DFT results

With HSE06@PBE, we obtain for Li3Cl2F (I4/mmm, #139) a calculated smallest direct gap of 7.745 eV.

Calculations on KLaZr2O6 (I-42m) with PBEsol+D3(BJ) yield a hole mass (harmonic mean over directions) of 1.283 m_e.

Calculations on ordered Hf0.5Zr0.5O2 (Pmmn, #59) (under uniaxial strain of -1.6% in the [100] direction) with DFT-PBEsol (remark: doubtful) yield a hole mass (harmonic mean over directions) of 1.152 m_e.

With PBE+U, we obtain for Sr3CuVO6 (R-3c, #167) a net moment of 0.00 μB/atom.

With DFT-PBE, we obtain for ordered Hf0.5Ti0.5Cr2 (P-3m1, #164) a largest spin moment on one atom of 0.000 μB.

With PET-MAD-S 1.6 (machine-learned potential), we obtain for ordered Ga0.625Al0.375N (Cm, #8) (Cm chemical order, 58% hetero-pairs) a volume of 11.0 Å³/atom.

With DFT-PBE, we obtain for HfMoO5 (Pm, #6) (+1.5% (001) biaxial strain) (remark: doubtful: the k-points may have missed a band edge, or a crossing of bands) a mean electron mass of 0.93 m_e.

With PET-MAD-S 1.6 (machine-learned potential), we obtain for BaSrHgAs2 (P3m1, #156) (under uniaxial strain of +3% in the [1-100] direction) a volume of 31.1 Å³/atom.

With DFT-PBEsol, we obtain for MnCoPd3Ni3 (P-4m2) (+0.5% biaxial strain in the (001) plane) a lattice constant a of 3.672 Å, a lattice constant c of 7.384 Å, a density of 10.16 g/cm³, a mean distance to the nearest neighbour of 2.581 Å, a shortest distance from Ni to its first shell of neighbours of 2.570 Å and a longest distance from Ni to its first shell of neighbours of 2.619 Å.

With PBE+D3(BJ), we obtain for ordered In0.625Ga0.375Se0.75S0.25 (P3m1, #156) (+1.6% strain along [0001], no Poisson relaxation) a mean electron mass of 0.11 m_e.

With optB88-vdW, we obtain for TaNbS5 (Amm2, #38) (at p = 1.5 GPa) a volume of 24.4 Å³/atom.

With DFT-PBEsol, we obtain for ordered Mg0.25Cd0.5Zn0.25S (P3m1, #156) a bulk modulus of 63 GPa.

Calculations on a nanosheet of PbGeCTe (biaxially strained in plane by -2%) with rSCAN yield an energy relative to the unstrained cell of 16.33 meV/atom and a mean in-plane stress, positive in tension of -5.605 N/m.

With DFT-PBEsol, we obtain for ordered HgS0.5Se0.5 (P3m1, #156) (under uniaxial strain of -1% in the [0001] direction) a lowest optical phonon at the zone centre (negative if imaginary) of 20.33 cm⁻¹.

Calculations on hafnium silicate (I-4m2, #119) with SevenNet-l3i5 (machine-learned potential) yield an energy of formation of -2.89 eV/atom. Measurements on HfSiO4 (I41/amd) find a formation enthalpy of -2050 kJ/mol (powder, 298 K, drop solution calorimetry).

Calculations on FeZnTe2 (P-4m2, #115) (+1.2% (001) biaxial strain) with rev-vdW-DF2 yield a largest spin moment on one atom of 2.730 μB, an energy relative to the unstrained cell of 0.970 meV/atom and a mean in-plane stress, positive in tension of 0.527 GPa.

With DFT-PBEsol, we obtain for MnSe (P63/mmc) a lattice constant a of 3.683 Å, a lattice constant c of 6.041 Å, a density of 6.265 g/cm³ and a mean distance to the nearest neighbour of 2.608 Å. In the lab, it shows a = 3.87, c = 6.3 Å (NiAs type, powder, 4.2 K, neutron diffraction). In the lab, MnSe (cubic, Fm-3m) shows a density of 5.35 g/cm³.

With PBE+U, we obtain for trirutile cobalt antimonate a lattice constant a of 4.726 Å and a lattice constant c of 9.424 Å. As measured, it has a = 4.65, c = 9.276 Å (trirutile).

With SevenNet-0 (machine-learned potential), we obtain for TaTiW2 (P2/m, #10) a bulk modulus of 215 GPa.

Calculations on ordered Zr0.25Ti0.75Si2 (Pmm2, #25) with DFT-PBEsol yield a density of 4.379 g/cm³, a mean distance to the nearest neighbour of 2.506 Å, a lattice constant a of 3.556 Å, a lattice constant b of 3.579 Å, a lattice constant c of 13.69 Å and a mean distance from the Zr site to its 10 nearest neighbours of 2.773 Å.

Calculations on zinc blende beryllium sulfide with PBEsol+D3(BJ)-ATM yield a hole mass (harmonic mean over directions) of 0.448 m_e.

Calculations on ZrN (P63/mmc) (started as P63/mmc) with DFT-PBEsol yield an energy of formation of -1.92 eV/atom. In experiments on ZrN (Fm-3m), the formation enthalpy is -365.3 kJ/mol (298 K, NIST-JANAF thermochemical tables).

Calculations on double perovskite Ba2CoWO6 (+0.75% (001) biaxial strain) with PET-OMat-S (machine-learned potential) yield an energy relative to the unstrained cell of 0.489 meV/atom and a mean in-plane stress, positive in tension of 0.868 GPa.

With HSE06@PBE, we obtain for 2H-molybdenum ditelluride (+1% (0001) biaxial strain) a calculated smallest direct gap of 1.392 eV. When unstrained MoTe2 (P63/mmc) is measured, the smallest direct gap is 1.06 eV (spectroscopic ellipsometry).